{"compound": "C26H10F4S4", "space_group": "P2_1/c, #14", "method": "HSE06+D3(BJ)", "theoretical bandgap energy [eV]": 2.70}
{"compound": "Zn4S2SeTe", "space_group": "Ama2, #40", "method": "Stillinger-Weber (force field)", "cell volume per atom [Å^3/atom]": 22.9}
{"compound": "VCuAl", "space_group": "P4/nmm, #129", "method": "WC", "remark": "doubtful: it includes the strain energy of another functional's geometry", "E_f [eV per atom]": -0.20}
{"compound": "Ba4Al6O12Te", "space_group": "I-43m", "system": "on the lattice of Sr4Al6O12Te", "method": "mBJ", "remark": "doubtful", "direction-averaged hole mass mh (harmonic mean) [mₑ]": 3.402}
{"compound": "CuO2F", "space_group": "C222_1, #20", "system": "-3% biaxial strain in the (001) plane", "method": "vdW-DF-C09", "electronic density of states near the Fermi level (within about 0.2 eV) [states/eV per atom]": 0.240, "ΔE vs. the undeformed cell [meV/atom]": 8.211, "mean biaxial stress (tension positive) [GPa]": -4.612}
{"compound": "Hf4ZrTiS2Se10", "space_group": "P1, #1", "system": "+2% biaxial strain in the (001) plane", "method": "rev-vdW-DF2", "ΔE vs. the undeformed cell [meV/atom]": 4.568, "mean biaxial stress (tension positive) [GPa]": 1.488}
{"compound": "zinc blende MgSe", "system": "-1.5% biaxial strain in the (001) plane", "method": "HSE", "D_calc [g/cm3]": 3.300, "mean distance to the closest neighbouring atom [angstrom]": 2.566, "shortest Se nearest-neighbour distance [angstrom]": 2.566, "distance from selenium to the furthest atom in its first coordination sphere [angstrom]": 2.566, "out-of-plane strain normal to (001) [%]": 2.016, "experiment": "unstrained MgSe (cubic): density = 4.2 g/cm³"}
{"compound": "wurtzite-stannite Cu2CdGeS4", "method": "HSE", "theoretical lowest direct bandgap [eV]": 1.786, "experiment": "band gap = 2.05 eV (orthorhombic wurtzite-like, quoted from earlier experiment)"}
{"compound": "Eu2Zn7Al", "space_group": "P-4m2, #115", "method": "GGA-PBEsol", "net magnetization [μB per atom]": 1.38}
{"compound": "Mg4Sc5Ni", "space_group": "P4/mmm, #123", "system": "+2% uniaxial strain along [001], other dimensions held", "method": "vdW-DF-C09", "electronic density of states near the Fermi level (within about 0.2 eV) [states/eV per atom]": 1.024, "ΔE vs. the undeformed cell [meV/atom]": 1.903, "longitudinal stress in uniaxial tension (+) or compression (−) [GPa]": 1.381}
{"compound": "Mg2NiAg", "space_group": "Fm-3m, #225", "method": "GGA-PBEsol", "cell volume per atom [Å^3/atom]": 15.7}
{"compound": "V5Ir", "space_group": "Cmmm, #65", "method": "TM", "electronic density of states near the Fermi level (within about 0.2 eV) [states/eV per atom]": 0.778}
{"compound": "HgCd2SSe2", "space_group": "Cm, #8", "method": "r²SCAN", "cell volume per atom [Å^3/atom]": 27.9}
{"compound": "wurtzite ZnO", "space_group": "P63mc", "system": "-1.2% biaxial strain in the (10-10) plane", "method": "r²SCAN", "CBM effective mass [mₑ]": 0.19, "experiment": "unstrained ZnO (P63mc): electron mass = 0.3 m_e"}
{"compound": "CuIn2AsSe2", "space_group": "I-4m2, #119", "method": "MACE-MPA-0 (machine-learned potential)", "E_f [eV per atom]": -0.38}
{"compound": "Ag2AuIn", "space_group": "P4/mmm, #123", "method": "GGA-PBEsol", "E_f [eV per atom]": -0.13}